Simulation summary

| crystal | space group | case | measured | functional | remark | result |
|---|---|---|---|---|---|---|
| NbW2S4Te2 | Cm | pressure: 3 GPa | - | r2SCAN+D3(BJ) | - | longest center-to-vertex distance in the Te coordination polyhedron 2.708 Å; volumetric change -5.607 % |
| YAlF6 | Fm-3m | under biaxial strain of -1.5% in the (001) plane | - | HSE06 | - | calculated smallest direct gap 9.631 eV; strain energy per atom 6.200 meV per atom; direction-averaged in-plane stress σ_ip (positive for tension) -4.372 GPa |
| Ca2PdH4 | I4/mmm | - | - | vdW-DF-cx | - | lowest zone-center optical phonon frequency (negative if imaginary) 127.1 1/cm |
| MgCd3Se2Te2 | Amm2 | - | - | PBEsol | doubtful | ⟨ε_∞⟩ 7.570; average lattice thermal conductivity at room temperature 3.767 W/mK; directionally averaged lattice thermal conductivity at room temperature without isotope scattering 3.828 W/mK; direction-averaged n(0) 2.751 |
| Hf2ZrAl6 | P6/mmm | - | - | HSE06 | - | calculated energy gap 0.00 eV |
| CsK4H5 | C2/m | under biaxial strain of -1.5% in the (001) plane | - | LDA | - | strain energy per atom 1.073 meV per atom; direction-averaged in-plane stress σ_ip (positive for tension) -0.542 GPa |
| RhZn2Ga | P63/mmc | - | - | PBEsol | - | elastic stiffness constant C33 177.9 GPa; elastic stiffness constant C44 34.84 GPa; Hill-averaged Poisson ratio 0.357; speed of sound (longitudinal, polycrystalline) 4.728 km s⁻¹; v_t (polycrystal) 2.230 km s⁻¹; Θ_D (elastic) 303.6 K |
| WZ aluminum arsenide | - | uniaxial strain ε = -3.6% along [0001] | - | PET-OMat-S (machine-learned potential) | - | strain energy per atom 12.61 meV per atom; applied uniaxial stress (σ > 0 for tension) -4.746 GPa |
| BeHg7SSe7 | P3m1 | - | - | B3PW91 | - | calculated energy gap 0.37 eV |
| Ag2ZnSn | Cmmm | - | - | BEEF-vdW | without LO-TO splitting | highest-frequency Γ mode without LO–TO splitting 139 1/cm |
| epsilon-Ti2N | P42/mnm | - | volume = 12.37 Å³/atom (diffraction) | vdW-DF-cx | - | volume 12.2 Å3/atom |
| ZnSiN2 | R3m | - | - | PBEsol | without LO-TO splitting | highest-frequency Γ mode without LO–TO splitting 1005 1/cm |
| lithium tetrafluoroaurate | I4/mcm | - | - | r2SCAN+D3(BJ) | doubtful | conduction-band effective mass 1.68 m_e |
| CaCuAgSi2 | I-4m2 | - | - | PBEsol | - | in-plane ρ_0 × λ (⊥ c) 15.88 10⁻¹⁶ Ω m²; ρ × λ parallel to the c axis 11.56 10⁻¹⁶ Ω m²; Hill-averaged Poisson ratio 0.276; speed of sound (longitudinal, polycrystalline) 5.612 km s⁻¹; v_t (polycrystal) 3.120 km s⁻¹; Θ_D (elastic) 401.0 K |
| RuCoAl | Cmcm | under biaxial strain of +1.6% in the (001) plane | - | PBEsol | - | volume 12.8 Å3/atom |
| InAg2Sb | Pmmm | - | - | LDA | doubtful: it relaxed to a cell whose proportions differ from the given one's by over 8% | lowest zone-center optical phonon frequency (negative if imaginary) -41.77 1/cm |